Calculated properties

We ran WC on CsAgF<sub>3</sub> (No. 140) (under biaxial strain of +0.8% in the (001) plane) and found that its average volume per atom is 17.4 A^3/atom. Experimentally, unstrained CsAgF3 (I4/mcm) has a volume of 17.94 Å³/atom (diffraction).
When K<sub>3</sub>Fe<sub>2</sub>F<sub>9</sub> (No. 190) is calculated with PBE+U, the E<sub>f</sub> is -2.88 eV per atom.
We ran DFT-PBEsol on Li<sub>12</sub>Au<sub>4</sub>SO<sub>11</sub> (No. 38) (-0.75% uniaxial deformation along [010]) and found that its strain energy E<sub>s</sub> is 0.190 meV/atom and its longitudinal stress in uniaxial tension (+) or compression (−) is -0.691 GPa.
We ran DFT (LDA) on CdZn3S3Se (Cm) (+1.6% biaxial strain in the (001) plane) and found that its theoretical band gap is 1.19 eV.
We ran PET-OMAD-S (machine-learned potential) on Na<sub>6</sub>PBi (No. 187) (under biaxial strain of +1.5% in the (0001) plane) and found that its wavenumber of the lowest-lying optical phonon at the Brillouin zone centre (negative if imaginary) is 53.50 cm-1.
We ran DFT-PBE on Mg4MnO5 (R-3m) and found that its average volume per atom is 9.9 A^3/atom.
When Ta3WN4 (Imm2) (+2% biaxial strain in the (010) plane, other dimensions held) is calculated with DFT-r2SCAN, the average nearest-neighbor distance ⟨d<sub>NN</sub>⟩ is 2.238 Å, the minimum first-shell distance around Ta is 2.232 Å and the d<sub>max</sub> from Ta to its first coordination shell is 2.257 Å.
When Ge<sub>5</sub>HfN<sub>8</sub> (No. 216) is calculated with DFT-PBE, the theoretical density is 7.107 g/cm³, the average nearest-neighbor distance ⟨d<sub>NN</sub>⟩ is 1.989 Å, the cell parameter a is 8.485 Å and the average Hf-site bond length (4 nearest neighbors) is 2.030 Å.
We ran DFT (LDA) on L10 NiPt ((001)-layered antiferromagnetic order) (remark: doubtful: it includes the strain energy of another functional's geometry) and found that its total energy relative to the FM-initialised calculation is -5.79 meV per Ni atom.
We ran DFT (LDA) on ScAlN<sub>2</sub> (No. 123) and found that its cell parameter a is 3.014 Å, its c is 4.284 Å, its theoretical density is 4.266 g/cm³ and its average nearest-neighbor distance ⟨d<sub>NN</sub>⟩ is 2.131 Å.
We ran GFN1-xTB (tight binding) on rutile titanium dioxide (sheared by +1.8% between the [110] and [001] axes) and found that its theoretical band gap is 1.49 eV. In experiments on unstrained TiO2 (rutile, P42/mnm), the band gap is 3.0 eV (direct).
When LuCrO3 (Pnma) is calculated with PBE0 (remark: not the ground state), the largest local magnetic moment (spin contribution) is 2.459 μB. Experimentally, it has an ordered moment of 2.5 μB (orthorhombic perovskite, for Cr, neutron diffraction).
We ran DFT-PBE on Tm<sub>5</sub>Mn<sub>2</sub>In<sub>4</sub> (No. 55) and found that its E<sub>f</sub> is -0.26 eV per atom.
When 2H-SnS2 (P-3m1) is calculated with PBE+D3(BJ), the cell parameter a is 3.667 Å, the c is 5.799 Å, the theoretical density is 4.495 g/cm³ and the average nearest-neighbor distance ⟨d<sub>NN</sub>⟩ is 2.582 Å. As measured, it has a = 3.643 Å (CdI2 type, single crystal) and a density of 4.49 g/cm³.
We ran SevenNet-0 (machine-learned potential) on Al<sub>3</sub>PAs<sub>2</sub> (No. 156) (sheared by +3% between the [11-20] and [0001] axes) and found that its strain energy E<sub>s</sub> is 2.006 meV/atom and its τ is 0.946 GPa.
We ran DFT-r2SCAN on SnWO<sub>5</sub> (No. 38) (remark: doubtful: the gap is so narrow that the bands may be inverted) and found that its m<sub>e</sub>* is 0.30 m₀.
We ran LDA (VWN) on Sc2Ge2S5 (P-3m1) and found that its m<sub>e</sub>* is 0.35 m₀.
We ran PBE+D3 on boron phosphide (No. 166) and found that its average volume per atom is 11.6 A^3/atom. Measurements on BP (F-43m) find a volume of 11.68 Å³/atom (diffraction).
We ran PBE+D3(BJ) on WSSe (No. 8) (under biaxial strain of -0.8% in the (100) plane) and found that its d<sub>max</sub> from S to its first coordination shell is 2.414 Å and its ε<sub>zz</sub> (z normal to the (100) plane) is 0.296 %.
When Sn<sub>2</sub>SiGeO<sub>8</sub> (No. 71) is calculated with DFT-PBEsol, the m<sub>e</sub>* is 0.23 m₀.
We ran SCAN on GeSiCSn (No. 25) (at 16 GPa) and found that its D(E) averaged from about 0.2 eV below to about 0.2 eV above E<sub>F</sub> is 0.217 states/eV per atom and its average band velocity magnitude at E<sub>F</sub> is 9.410 10⁵ m/s.
When BaBrI (F-43m) (at 8 GPa) is calculated with rVV10, the average volume per atom is 35.6 A^3/atom.
When MoReS<sub>4</sub> (No. 8) is calculated with DFT (LDA), the D(E) averaged from about 0.2 eV below to about 0.2 eV above E<sub>F</sub> is 0.456 states/eV per atom.
We ran revTPSS on molybdenum phosphide (No. 194) (P63/mmc before relaxation) and found that its D(E) averaged from about 0.2 eV below to about 0.2 eV above E<sub>F</sub> is 0.420 states/eV per atom.